First-principles data

When NbN (Fm-3m) is measured, the bulk modulus is 292 GPa (single crystal, from measured single-crystal elastic constants). r2SCAN predicts that rock-salt NbN has a bulk modulus of 324 GPa.
r2SCAN gives InVSi2O6 (C2/c) a net magnetic moment μ of 0.2 μB per atom.
PBE gives orthorhombic Ba3P4 (barium phosphide) (Fdd2, #43) (constrained to the Sr3P4 lattice) (remark: doubtful: the gap is so narrow that the bands may be inverted) a directionally averaged hole effective mass (harmonic mean) of 1.212 m₀.
SevenNet-0 (machine-learned potential) gives orthorhombic Zr2VRu3Si3 (zirconium vanadium ruthenium silicide) (Amm2, #38) a lowest optical phonon frequency at Γ (imaginary shown as negative) of 97.44 cm-1.
optB88-vdW predicts that tetragonal CdPbPF (P4/nmm, #129) has an atomic volume of 21 A^3/atom.
LDA gives monoclinic AsSb3SeTe5 (Cm, #8) an atomic volume of 29 A^3/atom.
PBEsol predicts that Ni2SeO (P4/mmm) (at 5 GPa) has a lattice parameter a of 3.228 Å, a cell length c of 4.501 Å, a calculated density of 7.518 g/cm^3, an average nearest-neighbour interatomic distance of 2.250 Å, a minimum distance from Se to its nearest neighbors of 2.250 Å and a longest Se–neighbour distance in the first coordination sphere of 2.283 Å.
PBEsol gives trigonal MgCd2O3 (magnesium cadmium oxide) (P-3m1, #164) an atomic volume of 12 A^3/atom.
PBE predicts that rhombohedral CrF3 (chromium fluoride) (R-3c, #167) has a net magnetic moment μ of 0.8 μB per atom.
MACE-MPA-0 (machine-learned potential) predicts that TiAl2NbCo8 (R3m) has an enthalpy of formation of -0.2 eV per atom.
rev-vdW-DF2 gives Sn3CdO4 (C2/m) (remark: doubtful) a directionally averaged hole effective mass (harmonic mean) of 0.853 m₀.
Experimentally, HfN (Fm-3m) has a C11 of 679 GPa (295 K, neutron scattering) and a Poisson's ratio of 0.28 (sound velocity). PBEsol gives rock-salt HfN (Fm-3m, #225) (remark: doubtful) a second-order elastic constant C11 of 657.0 GPa, a Poisson's ratio (Hill) of 0.257 and a longitudinal wave velocity of the polycrystalline aggregate of 6.073 km/s.
LAK predicts that orthorhombic ScSn2TaO6 (scandium tin tantalum oxide) (Pmm2, #25) has a computed energy band gap of 2.1 eV.
PBEsol gives tetragonal Pd2BaCSe (P4mm, #99) an enthalpy of formation of -0.2 eV per atom.
Experiment gives unstrained CdTe (F-43m) a volume of 34.01 Å³/atom (diffraction). PBEsol predicts that wurtzite CdTe ([1-100] axis strained uniaxially by +0.5%) has an atomic volume of 34 A^3/atom.
PET-OMat-S+D3(BJ) (machine-learned potential) gives orthorhombic Sc3GaAl2N6 (scandium gallium aluminum nitride) (Amm2, #38) ((100) in-plane biaxial strain of -2.4%) an atomic volume of 11 A^3/atom.